Simulation summary

We ran PET-OMat-S (machine-learned potential) on RbNaCdS₂ (I4̄m2) and found that its lowest optical phonon at the zone centre (negative if imaginary) is 27.76 cm⁻¹.

We ran DFT (r2SCAN) on MoRuGe (P6̄m2) and found that its formation energy is -0.13 eV/atom.

When Sc4PAsBi2 (P2/m) is calculated with rev-vdW-DF2, the density of states within about 0.2 eV of the Fermi level is 0.335 states/eV per atom.

We ran rSCAN on YScCuAg (F4̄3m) and found that its density of states within about 0.2 eV of the Fermi level is 0.623 states/eV per atom and its mean Fermi velocity is 4.910 10⁵ m/s.

When Ba₄BiAsO₈ (Cmmm) is calculated with r2SCAN-L, the volume is 16.8 Å³/atom.

We ran DFT (r2SCAN) on α-Sn (biaxially strained by +3% in the (001) plane) (remark: without LO-TO splitting) and found that its highest zone-center phonon frequency is 181 cm-1. Measurements on Sn (diamond cubic (alpha-Sn), Fd-3m) find a highest zone-centre phonon of 198 cm⁻¹ (film, 300 K, Raman spectroscopy).

When MgVO₃ (Cmcm) is calculated with r2SCAN+D3(BJ)-ATM, the net magnetic moment is 0.20 μB/atom.

We ran hybrid DFT (HSE06) on ZrAuGe (P6̄m2) and found that its volume is 18.2 Å³/atom.

When CuNb₂O₆ (P1̄) is calculated with hybrid DFT (HSE06) (remark: not the ground state), the hole mass (harmonic mean over directions) is 1.193 m_e and the largest spin moment on one atom is 0.774 μB.

We ran DFT (PBEsol) on Al₄NP₃ (Amm2) (biaxially strained by -0.75% in the (001) plane) and found that its longest distance from N to its first shell of neighbours is 2.102 Å and its strain normal to the (001) plane is 0.831 %.

We ran DFT (PBEsol) on CdHgZn₃S₅ (R3m) (remark: doubtful) and found that its static dielectric constant is 11.3.

We ran DFT (LDA) on Mg₃ZnO₄ (P6̄m2) (+1.5% equibiaxial strain in (0001), other strain components zero) and found that its energy relative to the unstrained cell is 4.830 meV/atom and its mean in-plane stress, positive in tension is 4.574 GPa.

When YRh₂Sn (I4/mmm) is calculated with DFT (PBEsol), the bulk modulus is 154 GPa.

When Ti4NbCo5 (P4/mmm) (at 4.5 GPa) is calculated with DFT (r2SCAN), the net magnetic moment is 0.54 μB/atom.

We ran DFT (r2SCAN) on NbCoMo₄ (Cmm2) (at the lattice parameters of NbWMo₄) and found that its mean distance to the nearest neighbour is 2.696 Å and its mean distance from the Co site to its 8 nearest neighbours is 2.700 Å.

We ran AM05 on Sr2PdPtO6 (P312) and found that its mean electron effective mass is 1.72 m_e.